Compound & Space group & Case & Method & Remark & Result & experiment \\
\hline
NdMg$_5$Ni & Cmcm, No. 63 & (011) slab, no spin & DFT-r2SCAN & - & surface energy 1.02 J/m2 & - \\
Li2BaTe2 & P-3m1 & (01-11) surface & DFT-r2SCAN & - & ionization potential 4.67 eV & - \\
La$_3$Cu$_{28}$GeO$_{48}$ & Cm, No. 8 & - & r2SCAN+U & - & calculated band gap 0.26 eV & - \\
Ti$_{15}$VS$_{32}$ & R-3m, No. 166 & - & r2SCANh & - & volume 19.6 Å³/atom & - \\
MgV$_2$Ga$_4$ & I4/mmm, No. 139 & - & DFT-r2SCAN & - & formation energy -0.28 eV/atom & - \\
LaSb$_3$Se$_6$ & P2$_1$/m, No. 11 & (20-1) slab & DFT-r2SCAN & may be polar & surface energy 0.26 J/m2 & - \\
Mg$_7$SnSb$_8$F$_{40}$ & P1, No. 1 & - & DFT-HSE06 & - & calculated band gap 5.14 eV & - \\
RuAsSe & P2$_1$/c, No. 14 & neutral Se vacancy (VSe), Se-rich & DFT-r2SCAN & - & formation energy 3.87 eV & - \\
Ru$_2$Sn & Pnma, No. 62 & - & DFT-HSE06 & - & calculated band gap 0.00 eV & - \\
TlPb$_{15}$Se$_{16}$ & Im-3m, No. 229 & - & r2SCAN+rVV10 & - & bulk modulus 54 GPa & - \\
Ti$_2$TcAl & Fm-3m, No. 225 & - & DFT-r2SCAN & - & mean surface energy of the equilibrium shape 2.21 J/m²; flatness of the equilibrium shape 1; elongation of the equilibrium shape 1; sphericity of the equilibrium shape 0.96; formation energy of a 5 nm particle -0.256 eV per atom & - \\
Fe$_3$Sb$_2$O$_4$Br$_4$ & Cmce, No. 64 & - & r2SCAN+U+rVV10 & the magnetic order is undecided & magnetic moment 0.00 μB/atom & - \\
Sr5Ge3 & I4/mcm & - & DFT-r2SCAN & - & magnetic moment 0.00 μB/atom & - \\
AgCuGa$_2$O$_4$ & P-6m2, No. 187 & - & the study of doping limits (r2SCAN, against HSE06's band edges) & - & n-type doping limit below the conduction-band bottom 0.219 eV; p-type doping limit above the valence-band top -0.79 eV & - \\
Zn$_7$MnHf$_8$F$_{48}$ & R-3, No. 148 & - & PBE0 & - & volume 16.4 Å³/atom & - \\
Sc$_4$AlN$_3$ & P6$_3$/mmc, No. 194 & - & r2SCAN+rVV10 & - & volume 13.7 Å³/atom & - \\
Cd4Se3S & Pmn21 & - & G0W0 with spin-orbit coupling & - & calculated band gap 1.85 eV & - \\
Ga$_2$TeSe & P-6m2, No. 187 & - & the study of doping limits (r2SCAN+rVV10, against HSE06's band edges) & - & p-type doping limit above the valence-band top -0.84 eV & - \\
Zr$_2$CoCuSn$_2$ & I-42d, No. 122 & (111) slab, no spin & DFT-r2SCAN & may be polar & surface energy 1.94 J/m2 & - \\
CsSc(SeO$_3$)$_2$ & Pnma, No. 62 & - & G0W0 from r2SCAN & - & calculated excess of the least direct gap over the band gap by G0W0, before the exciton 0.03 eV & - \\
BaAu$_2$As$_4$ & Fddd, No. 70 & - & DFT-r2SCAN & - & formation energy -0.52 eV/atom & - \\
In$_4$Sb$_3$Se & I-42m, No. 121 & (102) slab & RPBE & relaxed again to a volume 10% larger than its try's & adsorption energy of H by RPBE 0.30 eV & - \\
Cu$_3$TaTe$_4$ & P-43m, No. 215 & - & r2SCAN with spin-orbit coupling & - & share of the conduction edge's spins on one axis in r2SCAN 50 %; overall share of the conduction edge's spins on one axis in r2SCAN 33 %; valley splitting of the valence edge in r2SCAN 0.000 meV & - \\
zircon-type ScPO$_4$ & - & - & DFT-r2SCAN & - & volume 10.5 Å³/atom & volume 10.43 Å³/atom (diffraction) \\